Calculated properties

With DFT-PBEsol, we obtain for hexagonal CaGa₂ [P6₃/mmc, no. 194] an a-axis length of 4.430 Å, a length of lattice vector c of 7.206 Å, a calculated density of 4.868 g/cm³ and an average nearest-neighbor distance ⟨dNN⟩ of 2.742 Å. As measured, it has a = 4.471, c = 7.392 Å (Guinier powder XRD).
Calculations on monoclinic Zr₂Co₂Ag [C2/m, no. 12] with DFT-r2SCAN yield an a-axis length of 8.507 Å, a b lattice parameter of 5.276 Å, a length of lattice vector c of 4.257 Å, a calculated density of 8.193 g/cm³, an average nearest-neighbor distance ⟨dNN⟩ of 2.450 Å and an average bond length from Ag to its 4 closest atoms of 2.632 Å.
With DFT-HSE06, we obtain for Sc6InN7 [I4/mmm] an a-axis length of 3.188 Å, a length of lattice vector c of 31.66 Å, a calculated density of 4.982 g/cm³ and an average nearest-neighbor distance ⟨dNN⟩ of 2.234 Å.
Calculations on tetragonal ordered AlAs₀.₈Sb₀.₂ [I-4m2, no. 119] ([001] axis strained uniaxially by -1%) with DFT-r2SCAN yield an a-axis length of 4.102 Å, a length of lattice vector c of 28.56 Å, a calculated density of 3.845 g/cm³, an average nearest-neighbor distance ⟨dNN⟩ of 2.486 Å, a smallest first-neighbour distance of aluminum of 2.470 Å and a largest Al–ligand distance in the first coordination shell of 2.614 Å.
Calculations on orthorhombic NiCu [Pmmn, no. 59] with DFT-r2SCAN yield an a-axis length of 2.494 Å, a b lattice parameter of 3.496 Å, a length of lattice vector c of 5.015 Å, a calculated density of 9.284 g/cm³, an average nearest-neighbor distance ⟨dNN⟩ of 2.455 Å and an average bond length from Cu to its 12 closest atoms of 2.499 Å.
With DFT-r2SCAN, we obtain for monoclinic strontium dialuminate (SrAl₄O₇) [C2/c, no. 15] (+1% biaxial strain parallel to (001)) an a-axis length of 13.19 Å, a b lattice parameter of 9.120 Å, a length of lattice vector c of 5.525 Å, a calculated density of 3.207 g/cm³, an average nearest-neighbor distance ⟨dNN⟩ of 1.815 Å and a smallest first-neighbour distance of strontium of 2.531 Å. Experiment gives SrAl4O7 (C2/c) a = 13.039, b = 9.011, c = 5.536 Å (crystal structure refinement, on the paper's own axes). Experiment gives SrAl4O7 (β, orthorhombic, Cmme) a density of 4.84 g/cm³ (single crystal, X-ray density, phase prepared at high pressure).
With DFT-HSE06, we obtain for chalcopyrite cadmium germanium phosphide an a-axis length of 5.762 Å, a length of lattice vector c of 10.84 Å, a calculated density of 4.559 g/cm³, an average nearest-neighbor distance ⟨dNN⟩ of 2.394 Å, a smallest first-neighbour distance of cadmium of 2.567 Å and a largest Cd–ligand distance in the first coordination shell of 2.567 Å. When it is measured, a = 5.741, c = 10.775 Å and the density is 4.48 g/cm³ (chalcopyrite).
Calculations on half-Heusler ErPdBi with DFT-PBEsol yield an a-axis length of 6.643 Å, a calculated density of 10.93 g/cm³, an average nearest-neighbor distance ⟨dNN⟩ of 2.877 Å and an average bond length from Bi to its 4 closest atoms of 2.877 Å. Experimentally, it has a = 6.595 Å (300 K, powder X-ray diffraction).
Calculations on trigonal InGa₃P₂As₂ [P3m1, no. 156] (at a pressure of 2 GPa) with DFT-HSE06 yield an a-axis length of 3.971 Å, a length of lattice vector c of 13.12 Å, a calculated density of 4.968 g/cm³, an average nearest-neighbor distance ⟨dNN⟩ of 2.403 Å, a smallest first-neighbour distance of indium of 2.482 Å and a largest In–ligand distance in the first coordination shell of 2.612 Å.
Calculations on SnSTe [I212121] with DFT-HSE06 yield an a-axis length of 6.105 Å, a b lattice parameter of 6.726 Å, a length of lattice vector c of 10.50 Å, a calculated density of 4.287 g/cm³, an average nearest-neighbor distance ⟨dNN⟩ of 2.531 Å and a smallest first-neighbour distance of tellurium of 2.741 Å.
With DFT-r2SCAN, we obtain for orthorhombic Cu₃Al [Pmm2, no. 25] an a-axis length of 2.724 Å, a b lattice parameter of 4.151 Å, a length of lattice vector c of 4.295 Å, a calculated density of 7.441 g/cm³ and an average nearest-neighbor distance ⟨dNN⟩ of 2.534 Å.
Calculations on orthorhombic MgZr₂In [Cmmm, no. 65] with DFT-r2SCAN (remark: doubtful: the k-mesh, or the interpolation on it, may be too coarse) yield an a-axis length of 6.237 Å, a b lattice parameter of 6.285 Å and an average nearest-neighbor distance ⟨dNN⟩ of 3.119 Å.
Calculations on thortveitite-type scandium disilicate (+1.5% biaxial strain parallel to (100)) with DFT-r2SCAN yield an a-axis length of 6.450 Å, a b lattice parameter of 8.627 Å, a length of lattice vector c of 4.759 Å, a calculated density of 3.328 g/cm³, an average nearest-neighbor distance ⟨dNN⟩ of 1.714 Å and a smallest first-neighbour distance of oxygen of 1.611 Å. In experiments on Sc2Si2O7 (C2/m), a = 6.503, b = 8.498, c = 4.682 Å (structure refinement, on the paper's own axes). In experiments on unstrained Sc2Si2O7 (C2/m), the density is 3.39 g/cm³.
With DFT-r2SCAN, we obtain for C40 tungsten disilicide an a-axis length of 4.579 Å, a length of lattice vector c of 6.610 Å, a calculated density of 9.960 g/cm³, an average nearest-neighbor distance ⟨dNN⟩ of 2.563 Å and an average bond length from Si to its 10 closest atoms of 2.613 Å. In the lab, it shows a = 4.61, c = 6.415 Å (hexagonal C40) and a density of 10.12 g/cm³ (CrSi2 type (C40), X-ray density).
With DFT-r2SCAN, we obtain for ZnAl2GeN4 [I-42m] an a-axis length of 4.462 Å, a length of lattice vector c of 8.725 Å, a calculated density of 4.742 g/cm³ and an average nearest-neighbor distance ⟨dNN⟩ of 1.891 Å.
Calculations on orthorhombic silver thiophosphate (Ag₃PS₄) [Pmn2₁, no. 31] with DFT-r2SCAN yield an a-axis length of 7.636 Å, a b lattice parameter of 6.910 Å, a length of lattice vector c of 6.510 Å, a calculated density of 4.669 g/cm³, an average nearest-neighbor distance ⟨dNN⟩ of 2.235 Å and a smallest first-neighbour distance of sulfur of 2.047 Å. In experiments on it, a = 7.638, b = 6.853, c = 6.498 Å (single crystal, 296 K, single-crystal XRD, on the paper's own axes).
With DFT-r2SCAN, we obtain for HfNb2MoO6 [R3] (remark: doubtful: two programs disagree under PBEsol) an a-axis length of 5.105 Å and a length of lattice vector c of 15.79 Å.
Calculations on P-Ti₃AlC with DFT-r2SCAN yield an a-axis length of 4.167 Å, a calculated density of 4.190 g/cm³, an average nearest-neighbor distance ⟨dNN⟩ of 2.256 Å, a smallest first-neighbour distance of carbon of 2.084 Å and a largest C–ligand distance in the first coordination shell of 2.084 Å. When Ti3AlC (Pm-3m) is measured, a = 4.156 Å (perovskite).
With DFT-r2SCAN, we obtain for rhombohedral KAcTe₂ [R-3m, no. 166] an a-axis length of 4.850 Å, a length of lattice vector c of 24.59 Å, a calculated density of 5.184 g/cm³, an average nearest-neighbor distance ⟨dNN⟩ of 3.414 Å and an average bond length from K to its 6 closest atoms of 3.595 Å.
With DFT-PBEsol, we obtain for triclinic CuBiW₂O₈ [P1, no. 1] (+1% biaxial strain parallel to (001)) an a-axis length of 5.059 Å, a b lattice parameter of 6.082 Å, a length of lattice vector c of 6.118 Å, a calculated density of 7.956 g/cm³, an average nearest-neighbor distance ⟨dNN⟩ of 1.877 Å and a smallest first-neighbour distance of copper of 1.843 Å. As measured, CuBiW2O8 (P1) has a = 6.074, b = 6.083, c = 5.006 Å (crystal structure determination, on the paper's own axes).
Calculations on rhombohedral Ca₂Rh₃Ni [R-3m, no. 166] ([1-100] axis strained uniaxially by -2%) with DFT-r2SCAN yield an a-axis length of 5.241 Å, a length of lattice vector c of 12.53 Å, a calculated density of 7.379 g/cm³, an average nearest-neighbor distance ⟨dNN⟩ of 2.722 Å, a smallest first-neighbour distance of rhodium of 2.578 Å and a largest Rh–ligand distance in the first coordination shell of 2.677 Å.
Calculations on orthorhombic Y₃Au₃Ag₃Al₂Ga [Imm2, no. 44] ([001] axis strained uniaxially by +3.6%) with DFT-PBEsol yield an a-axis length of 4.677 Å, a b lattice parameter of 14.05 Å, a length of lattice vector c of 6.995 Å, a calculated density of 9.426 g/cm³, an average nearest-neighbor distance ⟨dNN⟩ of 2.858 Å and a smallest first-neighbour distance of silver of 2.842 Å.
Calculations on tetragonal B₂PAs [P-4m2, no. 115] (at a pressure of 4 GPa) with DFT-r2SCAN yield an a-axis length of 3.266 Å, a length of lattice vector c of 4.624 Å, a calculated density of 4.293 g/cm³, an average nearest-neighbor distance ⟨dNN⟩ of 1.985 Å, a smallest first-neighbour distance of boron of 1.968 Å and a largest B–ligand distance in the first coordination shell of 2.035 Å.
With DFT-r2SCAN, we obtain for HfTiAu2 [P4mm] (at 5 GPa) an a-axis length of 3.379 Å, a length of lattice vector c of 6.140 Å, a calculated density of 14.69 g/cm³, an average nearest-neighbor distance ⟨dNN⟩ of 2.764 Å, a smallest first-neighbour distance of hafnium of 2.805 Å and a largest Hf–ligand distance in the first coordination shell of 3.379 Å.
With DFT-HSE06, we obtain for Cd4ZnSeTe4 [I-4m2] (-0.75% biaxial strain in the (001) plane) an a-axis length of 4.484 Å, a length of lattice vector c of 32.36 Å, a calculated density of 5.639 g/cm³, an average nearest-neighbor distance ⟨dNN⟩ of 2.738 Å, a smallest first-neighbour distance of cadmium of 2.687 Å and a largest Cd–ligand distance in the first coordination shell of 2.825 Å.
Calculations on triclinic copper niobate (CuNb₂O₆) [P-1, no. 2] with DFT-r2SCAN (remark: not the ground state) yield an a-axis length of 3.848 Å, a b lattice parameter of 5.149 Å, a length of lattice vector c of 6.470 Å, a calculated density of 5.134 g/cm³, an average nearest-neighbor distance ⟨dNN⟩ of 1.868 Å and an average bond length from O to its 2 closest atoms of 1.926 Å. In the lab, CuNb2O6 (phase not stated) shows a density of 5.6 g/cm³.
With DFT-PBEsol, we obtain for orthorhombic InS [Pnnm] an a-axis length of 4.376 Å, a b lattice parameter of 10.68 Å, a length of lattice vector c of 3.950 Å, a calculated density of 5.283 g/cm³, an average nearest-neighbor distance ⟨dNN⟩ of 2.517 Å and an average bond length from S to its 3 closest atoms of 2.555 Å. Experiment gives InS (Pnnm) a = 4.443, b = 10.642, c = 3.94 Å (diffraction, on the paper's own axes) and a density of 5.18 g/cm³.
With DFT-r2SCAN, we obtain for monoclinic AuAg₂Zn [C2/m, no. 12] an a-axis length of 5.613 Å, a b lattice parameter of 5.616 Å, a length of lattice vector c of 4.189 Å, a calculated density of 12.02 g/cm³, an average nearest-neighbor distance ⟨dNN⟩ of 2.806 Å and an average bond length from Au to its 12 closest atoms of 2.860 Å.
Calculations on monoclinic Ag₂HgSnSTe₃ [Cm, no. 8] (at a pressure of 6 GPa) with DFT-PBEsol yield an a-axis length of 8.462 Å, a b lattice parameter of 8.729 Å, a length of lattice vector c of 7.085 Å, a calculated density of 7.564 g/cm³, an average nearest-neighbor distance ⟨dNN⟩ of 2.529 Å and a smallest first-neighbour distance of sulfur of 2.389 Å.
With DFT-r2SCAN, we obtain for orthorhombic HfTiSi [Fmmm, no. 69] an a-axis length of 5.057 Å, a b lattice parameter of 8.854 Å, a length of lattice vector c of 9.124 Å, a calculated density of 8.274 g/cm³ and an average nearest-neighbor distance ⟨dNN⟩ of 2.653 Å.
With DFT-HSE06, we obtain for tetragonal cesium pentafluoroaluminate (Cs₂AlF₅) [P4/mmm, no. 123] an a-axis length of 6.642 Å, a length of lattice vector c of 3.860 Å, a calculated density of 3.781 g/cm³ and an average nearest-neighbor distance ⟨dNN⟩ of 2.132 Å.
Calculations on hexagonal zinc telluride (ZnTe) [P6₄22, no. 181] with DFT-HSE06 yield an a-axis length of 4.313 Å, a length of lattice vector c of 9.730 Å, a calculated density of 6.133 g/cm³, an average nearest-neighbor distance ⟨dNN⟩ of 2.698 Å, a smallest first-neighbour distance of tellurium of 2.698 Å and a largest Te–ligand distance in the first coordination shell of 2.698 Å. Experimentally, ZnTe (F-43m) has a density of 5.72 g/cm³.